DFT results

optB88-vdW predicts that the (311) surface of RhIn2 in Fm-3m (11.4 Å film) has a work function of 4.34 eV. SCAN predicts that the (11-20) surface of LaLuO3 in P3m1 (3.7 Å film) (remark: doubtful: it includes the strain energy of another functional's geometry) has a surface energy of 1.07 J/m2. N12 predicts that the (001) surface of CdTe in Pmmn (13.8 Å film) has a work function of 4.10 eV. As measured, CdTe (F-43m) has a work function of 5.5 eV (approximate, p-type). DFT (r2SCAN) gives the Al3AgNiPt (11-20) surface in P3m1, #156 (4.3 Å slab) a surface energy of 1.52 J/m2. AM05 predicts that In-site Fe in ZnGaInO4 in R3m, #160 (1 out of 4) (remark: doubtful: it includes the strain energy of another functional's geometry) has a substitution energy of 1.66 eV. SOGGA gives the AlZn3Ca2 (010) surface in Cm, #8 (8.9 Å slab) (remark: doubtful: it includes the strain energy of another functional's geometry) a surface energy of 1.10 J/m2. rev-vdW-DF2 predicts that Zr2GeAsTe2 in P-4m2, #115 has a lattice constant a of 3.912 Å, a lattice constant c of 8.615 Å, a density of 7.370 g/cm³, a mean distance to the nearest neighbour of 2.875 Å and a mean distance from Ge to its 8 nearest neighbours of 2.814 Å. HSEsol gives the Fe3Si (0001) surface in P63/mmc, #194 (4.1 Å slab) (remark: doubtful: it includes the strain energy of another functional's geometry) a surface energy of 1.92 J/m2. HSE06@PBE gives the (100) surface of AlGa2N3 in Cmc21 (14.2 Å film) an electron affinity of 3.18 eV. hybrid DFT (HSE06) predicts that a neutral vacancy on the Ir sublattice (next to 6 Ir and 6 Ru) in Ir5Ru4 in I4/mmm, #139 (periodic cell with 27 atoms) has a density of states within about 0.4 eV of the Fermi level of 0.747 states/eV per atom. TM gives the NiCo3 (100) surface in Pmmn, #59 (11.9 Å slab) (remark: doubtful: it includes the strain energy of another functional's geometry) a surface energy of 2.77 J/m2. vdW-DF-cx predicts that In-site Cd in InLa3O6 in Cmc21, #36 (1 out of 4) (remark: doubtful: it includes the strain energy of another functional's geometry) has a substitution energy of 2.43 eV. HSEsol gives a neutral vacancy on the O sublattice (next to 1 Mg and 2 Si) in a sheet of SnMgSi2O6 (periodic cell with 30 atoms) a computed widest gap near the Fermi level of 2.954 eV and a computed gap between filled and empty levels of 2.954 eV. PBEsol+D3(BJ) predicts that the (001) surface of CsAgBr2 in P4/nmm (10.1 Å film) has an ionization energy of 5.03 eV. r2SCAN+rVV10 predicts that MnRhCoZn in F-43m has a density of states within about 0.4 eV of the Fermi level of 0.929 states/eV per atom, a spin polarisation near the Fermi level of -27.35 % and a largest spin moment on one atom of 3.571 μB. r2SCAN+rVV10 gives PbSn3ZnNi2 in Cm, #8 a density of states within about 0.4 eV of the Fermi level of 0.373 states/eV per atom and an energy of mixing from Ni2ZnSn4 and Ni2ZnPb4 in the R-3m structure of 11.14 meV/atom. mBEEF gives a neutral vacancy on the Cr sublattice (next to 8 Al and 6 Cr) in AlCr in Pnma, #62 (periodic cell with 32 atoms) (remark: doubtful: the moment doesn't fit the electron count, so bands are partly filled on this k-mesh) a net spin moment of the cell of 5.833 μB and a largest spin moment on one atom of 3.011 μB. OFR2 predicts that Mn-site Co in Ni3Mn in P63/mmc, #194 (1 out of 6) has a density of states within about 0.4 eV of the Fermi level of 0.938 states/eV per atom, a spin polarisation near the Fermi level of -28.98 %, a net spin moment of the cell of 30.43 μB and a largest spin moment on one atom of 3.450 μB. hybrid DFT (HSE06) gives the TaZrC2 (100) surface in P4/nmm, #129 (6.4 Å slab) a computed band gap of 0.00 eV. GAM predicts that a (010) slab of Au4HfSc (t_film ≈ 9 Å, surface ∥ parent {100}_tet, Pt replacing the outermost Au) has a work function of 4.01 eV. hybrid DFT (HSE06) gives VCsP2S7 in C2, #5 a lattice constant a of 8.614 Å, a lattice constant b of 9.712 Å, a lattice constant c of 7.134 Å, a density of 2.638 g/cm³, a mean distance to the nearest neighbour of 2.207 Å and a β of the conventional cell of 97.37 °. Experiment gives it a = 8.601, b = 9.518, c = 6.729 Å (single crystal, 293 K, single-crystal X-ray diffraction, on the paper's own axes). PET-OMat-S (machine-learned potential) gives a neutral Li interstitial in CsLaIn2Br6 in R3 (40-atom cell, from the pure elements) a formation energy of -0.70 eV. v2-sregTM gives MgSc2Ge2 in P4/mbm a density of states within about 0.4 eV of the Fermi level of 0.359 states/eV per atom. DFT (r2SCAN) gives the rutile-type IrO2 (101) surface (12.9 Å slab) a work function of 5.33 eV. DFT (r2SCAN) predicts that the (110) surface of Ni3AgAl4 in P4/mmm (10.2 Å film) has a mean distance to the nearest neighbour of 2.474 Å, a distance between the film's outermost nuclei of 8.268 Å and a shortest distance between two atoms of 2.365 Å. r2SCAN+rVV10 gives TiMoSe2Te2 in P3m1 a density of states within about 0.4 eV of the Fermi level of 0.311 states/eV per atom. hybrid DFT (HSE06) predicts that a neutral vacancy on the As sublattice in Ga2InN2As in P3m1, #156 (24-atom supercell, referenced to the pure elements) (remark: doubtful: it includes the strain energy of another functional's geometry) has a formation energy of 1.65 eV. r2SCAN+rVV10 predicts that hexagonal FeBaO3 has a density of states within about 0.4 eV of the Fermi level of 0.228 states/eV per atom, a spin polarisation near the Fermi level of -92.13 % and a largest spin moment on one atom of 3.751 μB. BEEF-vdW predicts that Ni substituting for Cu in LaCuO3 in R-3c (1 in 8) has a density of states within about 0.4 eV of the Fermi level of 0.263 states/eV per atom. DFT-LDA gives a neutral Cs interstitial in Cs2HgI4 in P21 (28-atom cell, from the pure elements) (remark: doubtful: it includes the strain energy of another functional's geometry) a formation energy of -1.19 eV. rev-vdW-DF2 gives PdPt5Te4S8 in P1, #1 a volume of 21.2 Å³/atom. PET-OMat-S (machine-learned potential) gives Sn3Ni12Sb in P4/mmm, #123 a formation energy of -0.18 eV/atom.